Computed values

According to HSE06 (on a learned potential's structures, which DFT didn't relax again where its forces were small, with any size correction from that potential's own relaxations, and in HSE06's lattice), LaNd2TaO7 (Cmcm) (ion: O, by: vacancy, directions: 1) (remark: here with no correction for the supercell's size) has a migration barrier for O by vacancies along the easiest path, by HSE06 of 1.11 eV. According to DFT-r2SCAN, PbCuZn7Co15S32 (R3m) has a shear modulus of 60 GPa and a Young's modulus of 152 GPa. According to r2SCAN+D4, a (0001) slab of trigonal Ga8Sb3Se8 (No. 147) has a surface energy of 0.09 J/m2. At the r2SCAN+U level, monoclinic La2CoHfO6 (No. 14) shows a shear modulus of 74 GPa and a Young's modulus of 192 GPa. According to DFT-r2SCAN, tetragonal NaTi4W18Bi4 (No. 123) has a volume of 18.9 Å³/atom. According to DFT-r2SCAN, the (131) surface of TiGe2 (Cmcm) has a surface energy of 1.11 J/m2. According to DFT-HSE06, triclinic Ga23TaB8N32 (No. 1) has a volume of 10.5 Å³/atom. At the DFT-r2SCAN level, hexagonal AuMo2N3 (No. 187) shows a calculated band gap of 0.00 eV. At the r2SCAN+U ΔSCF, scaled to measurement level, trigonal YOF shows an estimated energy of Ce³⁺'s lowest 4f-5d absorption of 3.41 eV. According to r2SCAN+U, rhombohedral MgVO2 (No. 166) has a formation energy of -2.59 eV/atom. According to DFT-r2SCAN, a (100) slab of tetragonal LaAuAl3 (No. 107) has a work function of 4.04 eV. According to DFT-HSE06, Ba2Bi2O5 (P21/c) has a calculated least direct gap of 2.95 eV. At the HSE06+D3 level, rhombohedral CdAlSbSe (No. 160) shows a calculated least direct gap of 1.36 eV, a calculated band gap with spin-orbit coupling of 1.14 eV, a density of 5.09 g/cm³ and an energy above competing phases of -4 meV/atom. According to DFT-r2SCAN, the (001) surface of CsTa8Ga2Sb4 (P4/mmm) has a surface energy of 0.25 J/m2. According to r2SCAN+rVV10, a (100) slab of tetragonal Zn5Sn2Si3N10 (No. 82) has a surface energy of 2.65 J/m2. At the the study of adsorption in HSE06+D4 (starting from r2SCAN's structures) level, a (101) slab of orthorhombic Li2Mg3W5N10 (No. 63) shows an adsorption energy of H by HSE06+D4 of -1.17 eV, an adsorption energy of Cl by HSE06+D4 of -2.94 eV and an adsorption energy of H less that of Cl by HSE06+D4 of 1.77 eV. At the r2SCAN+rVV10 level, tetragonal LiHg32Be6MoSe40 (No. 81) shows a volume of 26.5 Å³/atom. At the DFT-r2SCAN level, trigonal LiSrAlF6 (No. 163) shows a volume of 12.7 Å³/atom. At the DFT-r2SCAN level, orthorhombic Ni2P (No. 62) shows a volume of 11.0 Å³/atom. As measured, Ni2P (P-62m) has a volume of 11.17 Å³/atom (diffraction). At the r2SCAN+rVV10 level, orthorhombic ZrSe2 (No. 63) shows a net magnetic moment of 0.00 μB/atom. At the DFT-PBEsol level, hexagonal Sc5Hf3 (No. 187) shows a bulk modulus of 78 GPa. At the DFT-r2SCAN level, hexagonal Ce5Sn4 (No. 193) shows a net magnetic moment of 0.70 μB/atom. At the DFT-r2SCAN level, trigonal Tb4Zr2N5 (No. 164) (remark: 4f moments left out) shows a largest atomic moment of 0.09 μB, a magnetisation of 0.00 T, a size of the spin polarisation at Fermi level of 0.00 % and a lead of parallel spins over the best other order of -10 meV per magnetic atom. According to DFT-r2SCAN, FeNi8Ga3 (Immm) has a bulk modulus of 197 GPa. At the DFT-r2SCAN level, K2MgSn (P21/m) (elements: Mg and Sn) shows an energy of the cheapest swap of Mg and Sn of 1.93 eV. According to DFT-HSE06, LuAg4Sc3S8 (R3m) has a calculated band gap of 2.29 eV. According to DFT-r2SCAN, KLa2AlTa2O10 (C2/c) has a volume of 13.8 Å³/atom. According to DD-r2SCANH, orthorhombic LiSi2N3 (No. 36) has an excess of the least direct gap over the band gap by DD-r2SCANH of 0.50 eV. At the r2SCAN+U level, Sm2MnAlO6 (P21/c) (remark: 4f moments left out) shows a largest atomic moment of 3.32 μB, a magnetisation of 0.00 T and a lead of parallel spins over the best other order of -2 meV per magnetic atom. According to DFT-HSE06, orthorhombic Sr3TaF11 (No. 64) has a calculated least direct gap of 7.05 eV. According to DFT-r2SCAN, cubic PtSnTe (No. 198) has a net magnetic moment of 0.00 μB/atom. At the DFT-HSE06 level, orthorhombic CuTe2O4I (No. 29) shows a calculated least direct gap of 2.39 eV and a calculated band gap with spin-orbit coupling of 2.02 eV.